DFT results

MgScAu4Zn2 (space group R-3m), R-3m ordered phase, 50% dissimilar pairs / r2SCAN / density of states within about 0.4 eV of the Fermi level: 0.355 states/eV per atom / energy relative to the R-3m order with 100% unlike pairs: 15.96 meV/atom
Zr2S3 (space group C2/m), -2.25% uniaxial strain along [100], other dimensions held / AM05 / calculated band gap: 0.00 eV
SrCoZnGa2 (space group P4/mmm) / MACE-MPA-0 (machine-learned potential) / volume: 20.1 Å³ per atom
alpha-PbO, +1% uniaxial deformation along [100] / r2SCAN+rVV10 / volume: 19.8 Å³ per atom; vs experiment: unstrained PbO (P4/nmm): volume 19.64 Å³/atom (2 K, diffraction)